Computed values

MnScSr2O5F (space group Pmmm, #47)
functional: PBEsol
remark: not the ground state
Debye temperature from elastic wave velocities: 606.3 K

AlGa3N4 (space group Pm, #6), strained +4.5% in shear between [010] and [001]
functional: PBEsol
E_strain: 7.839 meV atom⁻¹
stress in shear: 5.006 GPa

Mo2GaLiO8 (space group P-1, #2)
functional: PBEsol
calculated lowest direct band-gap energy E_dir: 3.446 eV

Ag9InSn2 (space group P-6m2)
functional: PET-OMat-S (machine-learned potential)
polycrystalline shear modulus in the Voigt-Reuss-Hill approximation: 12.11 GPa
Hill-averaged Young's modulus: 34.39 GPa
single-crystal elastic constant C11: 88.56 GPa
single-crystal elastic constant C12: 74.72 GPa
single-crystal elastic constant C13: 46.41 GPa
single-crystal elastic constant C33: 127.3 GPa

Ni6RuIrSi8 (space group Pm, #6)
functional: PBEsol
⟨d⟩ from the Ru site to its 10 NNs: 2.556 Å

NiMn3 (space group Pm-3m, #221)
functional: PBE
remark: doubtful
density of electronic states g(E) within roughly 0.2 eV on either side of the Fermi level: 1.331 states/eV per atom
average electron speed at the Fermi level: 2.740 10⁵ m/s

Co3Rh3MoTi (space group P4mm, #99), under biaxial strain of +1.6% in the (001) plane, other dimensions fixed
functional: PET-OMat-S (machine-learned potential)
E_strain: 9.554 meV atom⁻¹
half-trace of the in-plane stress tensor (compression negative): 7.147 GPa

Rb2KNiF6 (space group P-1)
functional: PBE+U
highest spin magnetic moment among all atomic sites: 2.330 μ_B

Zr3Al4C6 (space group R-3m, #166)
functional: PET-OMAD-S (machine-learned potential)
mean atomic volume: 12.0 Å3/atom
measured: Zr3Al4C6 (R3m): volume 11.97 Å³/atom (diffraction)

Nb2RuVO8 (space group Immm, #71), -1% isotropic strain within the (001) plane
functional: PBEsol
remark: doubtful
density of electronic states g(E) within roughly 0.4 eV on either side of the Fermi level: 0.506 states/eV per atom
spin polarisation in the vicinity of the Fermi level: 54.39 %
highest spin magnetic moment among all atomic sites: 1.020 μ_B
E_strain: 4.441 meV atom⁻¹
half-trace of the in-plane stress tensor (compression negative): -6.135 GPa

Sn2GeC (space group Pmm2, #25)
functional: MS2
remark: doubtful: it includes the strain energy of another functional's geometry
heat of formation: 0.61 eV per atom

In2AlScO6 (space group R3, #146), -1.2% isotropic strain within the (10-10) plane
functional: PBEsol
conduction-band effective mass: 0.32 m₀

Al4TeSe2S (space group R3m, #160)
functional: r2SCAN+D4
conduction-band effective mass: 0.42 m₀

NiVP (space group Pnma, #62)
functional: PBE
mean atomic volume: 11.7 Å3/atom

TaHfSr2O6 (space group P4/mmm, #123)
functional: PBE
density of electronic states g(E) within roughly 0.2 eV on either side of the Fermi level: 0.239 states/eV per atom

coesite (SiO2) (space group C2/c, #15), +1.5% isotropic strain within the (001) plane
functional: BKS (force field)
E_strain: 3.736 meV atom⁻¹
half-trace of the in-plane stress tensor (compression negative): 3.479 GPa